Formula	Space group	System	Theory	Remark	Atomic volume [Å³ per atom]	measured
Y2SSe2	R3m	-	vdW-DF2	-	29.8	-
KFeF6	R-3	-	DFT (r2SCAN)	-	13.4	-
TiZn2Al5	C2/m	under biaxial strain of +2% in the (010) plane	HSEsol	-	16.1	-
NbPt	R-3m	-	r2SCAN-L	-	16.6	-
HfTiGe2O8	I-4	+0.8% biaxial strain in the (001) plane	PET-MAD-S 1.6 (machine-learned potential)	-	10.0	-
Y2CuPtGa4Al8	I4/mmm	-	DFT (r2SCAN)	-	17.8	-
ScBiO4	Cmmm	+1% biaxial strain in the (010) plane	DFT (LDA)	-	12.7	-
ordered Mg0.8Hg0.2Te	R-3m	at 2 GPa	DFT (PBEsol)	-	25.3	-
Zr2TaCu3	P4/mmm	-	HSEsol	-	16.1	-
Au3Cu	Pm-3m	-	DFT (r2SCAN)	-	16.1	volume 15.58 Å³/atom (diffraction)
NiCuIn2Bi4	P3m1	-	DFT (r2SCAN)	-	25.7	-
Co3CuAl3	R3m	+3% uniaxial strain parallel to [0001]	DFT (PBEsol)	doubtful	12.5	-
Hf3MoC3N	Amm2	-	PET-MAD-S 1.6 (machine-learned potential)	-	11.7	-
NaNbO3 (sodium niobate)	P4mm	-	PET-OMAD-S (machine-learned potential)	-	12.4	NaNbO3 (Pbcm): volume 11.88 Å³/atom (diffraction)
ScAgSe2	P3m1	-	SevenNet-l3i5+D3(BJ) (machine-learned potential)	-	23.2	-
AgZn2GaO4	I-42m	-	SevenNet-0 (machine-learned potential)	-	13.2	-
Ir4In3Pb3	P2/m	-	rMS-RPBEl	-	20.6	-
Zn7Cu	Fmmm	under biaxial strain of -1.5% in the (010) plane	DFT (PBEsol)	-	13.4	-
NaHf2Cl6	P-31m	-	DFT (PBEsol)	-	23.8	-
A7 phosphorus	-	under biaxial strain of -2% in the (0001) plane	r2SCAN+D3(BJ)	-	15.1	unstrained P (Cmce): volume 19.03 Å³/atom (293 K, diffraction)
C24H56BiI9N4	P-1	-	PET-MAD-S 1.6 (machine-learned potential)	-	12.9	volume 12.49 Å³/atom (290 K, diffraction)
KCoF3 (potassium cobalt fluoride)	P4/mmm	-0.75% uniaxial strain parallel to [001]	DFT (r2SCAN)	-	13.1	unstrained KCoF3 (Pm-3m): volume 13.49 Å³/atom (diffraction)
hexagonal cadmium telluride	-	-	bond-order (force field)	-	34.1	CdTe (F-43m): volume 34.01 Å³/atom (diffraction)
Mg2GeS4	Fd-3m	-	hybrid DFT (HSE06)	-	19.4	-
AuAg4	Immm	-	DFT (PBEsol)	-	16.7	-
Cu2HgZrS2Te2	C2	-	DFT (PBEsol)	-	24.6	-
BaMgNi5P2	P4/mmm	+1% uniaxial strain parallel to [110]	PET-MAD-S 1.6 (machine-learned potential)	-	15.6	-
CoNi4Cu2	C2/m	-	EAM (force field)	-	11.2	-
Cr4AgCdSe8	F-43m	-	hybrid DFT (HSE06)	-	22.2	-
VSnO4	Pmc2_1	-	r2SCAN+rVV10	-	11.8	-
Ga6AlN3Sb4	Imm2	-	DFT (r2SCAN)	-	20.2	-
Ag4Si3	I4mm	-	MACE-MPA-0 (machine-learned potential)	-	16.7	-